compound, space group, system, method, result, measured
B2 ScMg, Pm-3m, -, PBEsol, density 2.543 g/cm³; mean distance to the nearest neighbour 3.086 Å; lattice constant a 3.563 Å; mean distance from the Mg site to its 8 nearest neighbours 3.086 Å, "a = 3.597 Å (CsCl type, stoichiometric composition)"
SnGe, "F-43m, #216", under biaxial strain of -1.5% in the (001) plane, r2SCAN, density 5.623 g/cm³; mean distance to the nearest neighbour 2.638 Å; shortest distance from Sn to its first shell of neighbours 2.638 Å; longest distance from Sn to its first shell of neighbours 2.638 Å; strain normal to the (001) plane 1.259 %, -
marcasite ruthenium diphosphide, -, -, PBEsol, density 6.318 g/cm³; mean distance to the nearest neighbour 2.270 Å; lattice constant a 5.102 Å; lattice constant b 5.869 Å; lattice constant c 2.862 Å; mean distance from the P site to its 4 nearest neighbours 2.324 Å, "density = 6.256 g/cm³ (loellingite, 298 K), a = 5.117, b = 5.891, c = 2.871 Å (diffraction, on the paper's own axes)"
TiCuIrAl, "F-43m, #216", -, PBEsol, density 9.975 g/cm³; mean distance to the nearest neighbour 2.615 Å; lattice constant a 6.038 Å; mean distance from the Cu site to its 8 nearest neighbours 2.615 Å, -
RuIrGeTi, "P4mm, #99", -, r2SCAN, density 11.94 g/cm³; mean distance to the nearest neighbour 2.629 Å; lattice constant a 3.151 Å; lattice constant c 5.796 Å; mean distance from the Ti site to its 8 nearest neighbours 2.671 Å, -
SiTi3N2, "Amm2, #38", -, PBEsol, density 4.151 g/cm³; mean distance to the nearest neighbour 2.082 Å; lattice constant a 2.944 Å; lattice constant b 5.501 Å; lattice constant c 9.866 Å; mean distance from the Si site to its 3 nearest neighbours 2.703 Å, -
ilmenite cadmium metastannate, -, -, PBEsol, density 7.097 g/cm³; mean distance to the nearest neighbour 2.095 Å; lattice constant a 5.493 Å; lattice constant c 14.99 Å; mean distance from Sn to its 6 nearest neighbours 2.092 Å, "a = 5.453, c = 14.96 Å (ilmenite, 298 K); CdSnO3 (perovskite type, Pnma): density = 7.615 g/cm³ (X-ray cell volume)"
Al2SbP, "P3m1, #156", -, PBEsol, density 3.489 g/cm³; mean distance to the nearest neighbour 2.452 Å; lattice constant a 4.095 Å; lattice constant c 6.773 Å; mean distance from the Sb site to its 4 nearest neighbours 2.609 Å, -
rock-salt CsBr, Fm-3m, -, PBEsol, density 3.807 g/cm³; mean distance to the nearest neighbour 3.594 Å; lattice constant a 7.187 Å; mean distance from the Br site to its 6 nearest neighbours 3.594 Å, "a = 7.23 Å (β, rock-salt); CsBr (CsCl type, Pm-3m): density = 4.44 g/cm³ (293 K)"
zincblende boron phosphide, "F-43m, #216", under biaxial strain of +3% in the (001) plane, PBEsol, density 2.872 g/cm³; mean distance to the nearest neighbour 1.988 Å; shortest distance from P to its first shell of neighbours 1.988 Å; longest distance from P to its first shell of neighbours 1.988 Å; strain normal to the (001) plane -1.407 %, "unstrained BP (cubic, F-43m): density = 2.9 g/cm³ (298 K)"
wurtzite indium arsenide, -, -, PBEsol, density 5.578 g/cm³; mean distance to the nearest neighbour 2.635 Å; lattice constant a 4.298 Å; lattice constant c 7.062 Å; mean distance from the As site to its 4 nearest neighbours 2.637 Å, a = 4.274 Å (wurtzite); InAs (F-43m): density = 5.66 g/cm³ (given as specific gravity)
half-Heusler hafnium nickel tin, -, under biaxial strain of +3.6% in the (001) plane, PBEsol, density 10.22 g/cm³; mean distance to the nearest neighbour 2.660 Å; shortest distance from Ni to its first shell of neighbours 2.660 Å; longest distance from Ni to its first shell of neighbours 2.660 Å; strain normal to the (001) plane -1.892 %, "unstrained HfNiSn (AgAsMg type, F-43m): density = 10.5 g/cm³ (powder, X-ray density)"
rocksalt scandium arsenide, "Fm-3m, #225", -, PBEsol, density 5.010 g/cm³; mean distance to the nearest neighbour 2.708 Å; lattice constant a 5.417 Å; mean distance from the As site to its 6 nearest neighbours 2.708 Å, a = 5.464 Å (diffraction)
MgCuO2, "P-4m2, #115", -, PBEsol, density 4.686 g/cm³; mean distance to the nearest neighbour 1.955 Å; lattice constant a 3.601 Å; lattice constant c 3.275 Å; mean distance from the Cu site to its 4 nearest neighbours 1.928 Å, -
beta-silicon carbide, -, -1% strain applied along the [110] axis, PBEsol, density 3.226 g/cm³; mean distance to the nearest neighbour 1.882 Å; shortest distance from Si to its first shell of neighbours 1.882 Å; longest distance from Si to its first shell of neighbours 1.889 Å; mean transverse strain 0.158 %, "unstrained SiC (β, cubic, F-43m): density = 3.21 g/cm³ (theoretical)"
Sb2AlP3, "I-4m2, #119", -, PBEsol, density 4.060 g/cm³; mean distance to the nearest neighbour 2.504 Å; lattice constant a 3.814 Å; lattice constant c 20.44 Å; mean distance from the Sb site to its 4 nearest neighbours 2.670 Å, -
antifluorite Na2S, Fm-3m, +1% biaxial strain in the (001) plane, PBEsol, density 1.864 g/cm³; mean distance to the nearest neighbour 2.826 Å; shortest distance from S to its first shell of neighbours 2.826 Å; longest distance from S to its first shell of neighbours 2.826 Å; strain normal to the (001) plane -0.589 %, "unstrained Na2S (cubic, Fm-3m): density = 1.856 g/cm³ (287 K)"
Sr5CaN2Bi2, "I4/mmm, #139", -, PBEsol, density 5.694 g/cm³; mean distance to the nearest neighbour 2.747 Å; lattice constant a 7.323 Å; lattice constant c 10.05 Å; mean distance from Ca to its 2 nearest neighbours 2.433 Å; mean distance from Sr to its 2 nearest neighbours 2.591 Å, -
Co3NiAl4, "Im-3m, #229", -, PBEsol, density 6.258 g/cm³; mean distance to the nearest neighbour 2.455 Å; lattice constant a 5.670 Å; mean distance from Ni to its 8 nearest neighbours 2.455 Å; mean distance from Co to its 8 nearest neighbours 2.455 Å, -
zincblende aluminum phosphide, "F-43m, #216", under biaxial strain of -1.6% in the (110) plane, PBEsol, density 2.401 g/cm³; mean distance to the nearest neighbour 2.345 Å; shortest distance from P to its first shell of neighbours 2.345 Å; longest distance from P to its first shell of neighbours 2.361 Å; strain normal to the (110) plane 1.133 %, "unstrained AlP (cubic, F-43m): density = 2.4 g/cm³ (300 K)"
L12 ScPd3, -, -, PBEsol, density 9.856 g/cm³; mean distance to the nearest neighbour 2.789 Å; lattice constant a 3.944 Å; mean distance from the Pd site to its 12 nearest neighbours 2.789 Å, a = 3.958 Å (diffraction)
NaCl-type magnesium selenide, -, -, PBEsol, density 4.239 g/cm³; mean distance to the nearest neighbour 2.725 Å; lattice constant a 5.450 Å; mean distance from the Se site to its 6 nearest neighbours 2.725 Å, "density = 4.21 g/cm³ (rock salt), a = 5.45 Å (rock-salt, 298 K)"
CuAl2-type Ta2Ni, -, -, PBEsol, density 15.30 g/cm³; mean distance to the nearest neighbour 2.543 Å; lattice constant a 6.162 Å; lattice constant c 4.809 Å; mean distance from the Ta site to its 15 nearest neighbours 2.966 Å, "a = 6.216, c = 4.872 Å (diffraction)"
zincblende copper(I) chloride, -, -, r2SCAN, density 4.275 g/cm³; mean distance to the nearest neighbour 2.320 Å; lattice constant a 5.358 Å; mean distance from the Cl site to its 4 nearest neighbours 2.320 Å, "density = 4.14 g/cm³ (cubic, 298 K), a = 5.41 Å (zincblende (B3), 298 K)"